- B$_{4}$AsP$_{3}$ in P$\bar{4}$3m, No. 215: AM05 atomic volume 12.0 Å^3/atom
- In$_{7}$P$_{4}$As$_{2}$Sb in R3m, No. 160: PET-OMat-S (machine-learned potential) atomic volume 28.7 Å^3/atom
- La2InSi2 in Immm: PBEsol atomic volume 24.2 Å^3/atom
- Sr2ScNbO6 in Fm-3m: MACE-MPA-0 (machine-learned potential) atomic volume 13.8 Å^3/atom
- Al$_{2}$CaC$_{2}$ in P$\bar{3}$m1, No. 164: r²SCAN+D4 atomic volume 12.9 Å^3/atom
- SnCa$_{3}$Se$_{4}$ in P4/mmm, No. 123, at p = 2 GPa: HISS atomic volume 25.6 Å^3/atom
- TlRbSb$_{2}$S$_{4}$ in C2, No. 5: r²SCANh+SOC atomic volume 30.7 Å^3/atom
- AlAgAuY in Imm2, No. 44: PET-OMat-S (machine-learned potential) atomic volume 19.8 Å^3/atom
- Sn$_{3}$Ge$_{2}$C in I$\bar{4}$m2, No. 119: PBEsol atomic volume 23.9 Å^3/atom
- Ag$_{2}$SiSTe$_{2}$ in Cmc2$_{1}$, No. 36: PET-OMat-S (machine-learned potential) atomic volume 27.5 Å^3/atom
- ZrAg$_{2}$MgSe$_{4}$ in I$\bar{4}$2m, No. 121: PBEsol atomic volume 26.5 Å^3/atom
- Sn$_{2}$Rh in Fm$\bar{3}$m, No. 225: N12 atomic volume 21.0 Å^3/atom [experiment: Sn2Rh (I4/mcm): volume = 19.25 Å³/atom (diffraction)]
- PtGe in P2$_{1}$3, No. 198: PBEsol atomic volume 16.1 Å^3/atom [experiment: PtGe (Pnma): volume = 16.14 Å³/atom (diffraction)]
- In$_{2}$Cd$_{2}$Zn$_{3}$S$_{8}$ in F222, No. 22, -1.2% isotropic strain within the (001) plane: HSE06 atomic volume 23.2 Å^3/atom
- Cd$_{2}$GeSiAs$_{4}$ in I$\bar{4}$, No. 82: PET-OMAD-S (machine-learned potential) atomic volume 24.4 Å^3/atom
- Ga$_{2}$PAs in P3m1, No. 156, +0.5% isotropic strain within the (0001) plane: WC atomic volume 21.9 Å^3/atom
- AuIn in I41/amd: LDA atomic volume 19.1 Å^3/atom
- InCuAgHf in F$\bar{4}$3m, No. 216: PBEsol atomic volume 17.2 Å^3/atom
- YLiSe2 in P-3m1: PBEsol atomic volume 22.4 Å^3/atom
- Hg$_{3}$La$_{2}$Ca in P4/mmm, No. 123: WC atomic volume 26.6 Å^3/atom
- Nb$_{2}$Ta$_{2}$CN in P3m1, No. 156, +1% isotropic strain within the (11$\bar{2}$0) plane: r²SCAN atomic volume 13.9 Å^3/atom
- Ta2MoLi in P4/mmm: r²SCAN+SOC atomic volume 16.1 Å^3/atom
- BeBr2 in Ibam: rev-vdW-DF2 atomic volume 26.0 Å^3/atom [experiment: volume = 26.77 Å³/atom (diffraction)]
- HgSnBiAs in I212121: AM05 atomic volume 32.9 Å^3/atom
- BaCaLaNbO6 in I-4: PBEsol atomic volume 14.9 Å^3/atom
- GaNaSe$_{2}$ in I$\bar{4}$2d, No. 122: LDA atomic volume 25.3 Å^3/atom
- Cu$_{3}$AgNi in Imm2, No. 44, +3% isotropic strain within the (001) plane: HSE06 atomic volume 13.1 Å^3/atom
- Pt$_{4}$Nb in I4/m, No. 87: vdW-DF2 atomic volume 17.4 Å^3/atom
- Al$_{3}$Co$_{4}$Ge in Pmmm, No. 47: PET-OMat-S (machine-learned potential) atomic volume 11.7 Å^3/atom
- alpha-Sn, -1% isotropic strain within the (111) plane: PBEsol atomic volume 34.5 Å^3/atom [experiment: unstrained Sn (Fd-3m): volume = 34.19 Å³/atom (diffraction)]
- PdLa$_{2}$Mg$_{2}$ in I4/mmm, No. 139, +1.5% isotropic strain within the (001) plane: HSE06 atomic volume 27.8 Å^3/atom
- Zn$_{5}$S$_{3}$SeTe in R3m, No. 160, +3% isotropic strain within the (10$\bar{1}$0) plane: HSE06 atomic volume 23.1 Å^3/atom